Computed values

Within HSE06, LiAgI<sub>2</sub> [I-42d] is found to have a calculated smallest valence-to-conduction band separation at the same k-point of 3.73 eV and a calculated E<sub>g</sub> (with SOC) of 3.45 eV. Na<sub>2</sub>Ta<sub>4</sub>O<sub>11</sub> [R-3c] was studied in HSE06, where its calculated smallest valence-to-conduction band separation at the same k-point equals 5.18 eV and its calculated E<sub>g</sub> (with SOC) equals 4.91 eV. In the lab, Na2Ta4O11 (R-3c) shows a smallest direct gap of 4.5 eV (powder, UV-vis diffuse reflectance) and a band gap of 4.3 eV (powder). Within HSE06, Lu<sub>3</sub>NbO<sub>7</sub> [C222<sub>1</sub>] is found to have a calculated smallest valence-to-conduction band separation at the same k-point of 4.47 eV. In experiments on Lu3NbO7 (alloy, Fm-3m), the band gap is 3.8 eV (absorption edge in optical transmission). Within HSE06, RbErZnTe<sub>3</sub> [Cmcm] (remark: 4f levels left out) is found to have a calculated smallest valence-to-conduction band separation at the same k-point of 2.10 eV and a calculated E<sub>g</sub> (with SOC) of 1.87 eV. AlSb (aluminum antimonide) [F-43m] was studied in r²SCAN+rVV10, where its calculated smallest valence-to-conduction band separation at the same k-point equals 2.09 eV. When it is measured, the smallest direct gap is 2.3 eV (zincblende, 295 K, critical point E0, electroreflectance). Gd<sub>4</sub>Zr<sub>3</sub>O<sub>12</sub> [P-1] was studied in HSE06, where its calculated smallest valence-to-conduction band separation at the same k-point equals 5.78 eV. Within HSE06, YSbO4 [P-1] is found to have a calculated smallest valence-to-conduction band separation at the same k-point of 4.43 eV. La3ZnO6 [Cmc21] was studied in HSE06, where its calculated smallest valence-to-conduction band separation at the same k-point equals 0.85 eV. Sr<sub>6</sub>Si<sub>2</sub>O [P2<sub>1</sub>/c] was studied in HSE06, where its calculated smallest valence-to-conduction band separation at the same k-point equals 0.64 eV and its calculated E<sub>g</sub> (with SOC) equals 0.57 eV. Within HSEsol, RbNa2SbSe4 [I-42m] is found to have a calculated smallest valence-to-conduction band separation at the same k-point of 2.57 eV, a calculated E<sub>g</sub> (with SOC) of 2.51 eV, a volumetric mass density of 3.76 g/cm³ and an E<sub>hull</sub> (compound itself excluded from the hull) of -4 meV per atom. Within HSE06, orthorhombic Y<sub>2</sub>TiO<sub>5</sub> [Pnma] is found to have a calculated smallest valence-to-conduction band separation at the same k-point of 5.39 eV, a volumetric mass density of 4.76 g/cm³ and an E<sub>hull</sub> (compound itself excluded from the hull) of -29 meV per atom. Within HSE06, Ga<sub>2</sub>SeS [P-3m1] is found to have a calculated smallest valence-to-conduction band separation at the same k-point of 2.06 eV and a calculated E<sub>g</sub> (with SOC) of 2.04 eV. Pb<sub>5</sub>Bi<sub>2</sub>Te<sub>8</sub> [P-3m1] was studied in HSE06, where its calculated smallest valence-to-conduction band separation at the same k-point equals 0.95 eV. Within HSE06, orthorhombic bismuth chromite is found to have a calculated smallest valence-to-conduction band separation at the same k-point of 3.55 eV and a calculated E<sub>g</sub> (with SOC) of 2.83 eV. Measurements on BiCrO3 (monoclinic distorted perovskite, C2/c) find a band gap of 1.4 eV (powder, soft X-ray emission and absorption). BaEr2Te4 [Pnma] was studied in HSE06 (remark: 4f levels left out), where its calculated smallest valence-to-conduction band separation at the same k-point equals 1.34 eV and its calculated E<sub>g</sub> (with SOC) equals 1.11 eV. Within HSE06, Lu<sub>2</sub>MoO<sub>6</sub> [C2/c] is found to have a calculated smallest valence-to-conduction band separation at the same k-point of 3.46 eV, a volumetric mass density of 8.14 g/cm³ and an E<sub>hull</sub> (compound itself excluded from the hull) of 19 meV per atom. Within r2SCAN, Y<sub>5</sub>Nb<sub>2</sub>O<sub>12</sub> [C2/m] is found to have a calculated smallest valence-to-conduction band separation at the same k-point of 0.91 eV. Within HSE06, Ba<sub>3</sub>ZnTa<sub>2</sub>O<sub>9</sub> (barium zinc tantalate) [P-3m1] is found to have a calculated smallest valence-to-conduction band separation at the same k-point of 5.17 eV and a calculated E<sub>g</sub> (with SOC) of 4.92 eV. Within HSE06, CdBeS<sub>2</sub> [Pna2<sub>1</sub>] is found to have a calculated smallest valence-to-conduction band separation at the same k-point of 3.61 eV, a volumetric mass density of 4.04 g/cm³ and an E<sub>hull</sub> (compound itself excluded from the hull) of 39 meV per atom. InSn<sub>2</sub>I<sub>5</sub> [I4/mcm] was studied in HSE06, where its calculated smallest valence-to-conduction band separation at the same k-point equals 1.99 eV. AgBiS<sub>2</sub> (silver bismuth disulfide) [R-3m] was studied in HSE06, where its calculated smallest valence-to-conduction band separation at the same k-point equals 1.78 eV. Within HSE06, double perovskite Ca<sub>2</sub>AlTaO<sub>6</sub> is found to have a calculated smallest valence-to-conduction band separation at the same k-point of 5.97 eV and a calculated E<sub>g</sub> (with SOC) of 5.80 eV. Within HSE06, Na<sub>4</sub>AgCl<sub>5</sub> [I4/m] is found to have a calculated smallest valence-to-conduction band separation at the same k-point of 4.99 eV. SrMg<sub>2</sub>Cl<sub>6</sub> [P-31m] was studied in HSE06, where its calculated smallest valence-to-conduction band separation at the same k-point equals 6.96 eV.